Simulation summary

crystal, space group, system, lab value, theory, remark, result
Sr2MnAlF9, P2_1, -, -, r2SCAN meta-GGA, -, maximum local spin moment 4.590 μB
Rb2Ni4Zn2O7, P4_2/mnm, -, -, PBE+U, -, maximum local spin moment 1.760 μB
Cr3ReSi4, R3, -, -, DFT (PBEsol), doubtful, maximum local spin moment 0.270 μB
Mn5CdO8, F222, -, -, PBE+U, -, maximum local spin moment 4.570 μB
beta-FeSO4, -, "uniaxially strained by +3% along [001], zero transverse strain", "unstrained FeSO4 (CrVO4 type, Cmcm): ordered moment 4.1 μB (for Fe)", DFT (PBEsol), -, maximum local spin moment 3.599 μB; strain energy per atom 3.013 meV/atom; uniaxial stress σ (positive in tension) 3.287 GPa
Fe2AsO5, I4_1/amd, cell parameters taken from Fe2PO5, -, DFT (PBE), -, maximum local spin moment 3.825 μB
Li2NiMn3O8, R-3m, "under biaxial strain of +1% in the (0001) plane, other dimensions fixed", "LiNi0.5Mn1.5O4 (P4332): ordered moment 2.8 μB (for Mn, at 5 K, by neutron diffraction, on a powder)", LDA+U, not the ground state, maximum local spin moment 3.105 μB
MnS, P6_3/mmc, -3.6% uniaxial deformation along [0001], "unstrained MnS (α, Fm-3m): ordered moment 5 μB (for Mn, 4.2 K)", HSEsol, -, maximum local spin moment 4.251 μB
VSnS4, P-3m1, -, -, PBE+D3(BJ), -, maximum local spin moment 1.112 μB
FeNi5O6, C2/m, +2% biaxial strain parallel to (001), -, DFT (PBE), not the ground state, maximum local spin moment 3.614 μB; ⟨σ_∥⟩ (tension positive) 4.400 GPa
LiV2O5, Pnma, -, -, r2SCAN meta-GGA, doubtful: two programs disagree under PBEsol, maximum local spin moment 0.935 μB
LaCrGa, P2_1/c, -, -, DFT (PBE), -, maximum local spin moment 3.380 μB
Ni2Ti2N3F3, R3, +2% biaxial strain parallel to (0001), -, DFT (PBE), -, maximum local spin moment 1.368 μB; strain energy per atom 8.420 meV/atom; ⟨σ_∥⟩ (tension positive) 6.001 GPa
LiCoF4, I4_1/amd, -, "LiCoF4 (P21/c): ordered moment 3.62 μB (for Co, at 2 K, by neutron diffraction, on a powder)", r2SCAN meta-GGA, -, maximum local spin moment 3.164 μB
VMoSe4, P-6m2, -, -, DFT-LDA, -, maximum local spin moment 0.814 μB
Co2MnO5, C2/c, -, -, PBE+U, -, maximum local spin moment 3.020 μB
Ca2TiMnO6, P4/mmm, -, -, DFT (PBEsol), -, maximum local spin moment 2.281 μB
Na2BaFe4F12, Cm, -, -, r2SCAN meta-GGA, -, maximum local spin moment 3.690 μB
MnTi2SnO6, R3, -1% biaxial strain in the (0001) plane, -, DFT-LDA, -, maximum local spin moment 4.667 μB
K2NiF4-type Eu2TiO4, -, -, -, DFT (PBE), -, maximum local spin moment 6.580 μB
Pb2FeNbO6, Fm-3m, FM spin arrangement, "PbFe0.5Nb0.5O3 (alloy, rhombohedral perovskite, R3): ordered moment 2.55 μB (polycrystal, for Fe, 4.2 K, neutron diffraction)", rSCAN, -, maximum local spin moment 4.064 μB
MgCuVO4, Cmcm, -, -, r2SCAN meta-GGA, -, maximum local spin moment 0.000 μB
CoGe, Pm-3m, -, -, HSE03, -, maximum local spin moment 1.088 μB
NaTmO2, I4_1/amd, -3% biaxial strain parallel to (001), -, DFT (PBE), -, maximum local spin moment 1.826 μB; strain energy per atom 19.27 meV/atom; ⟨σ_∥⟩ (tension positive) -7.690 GPa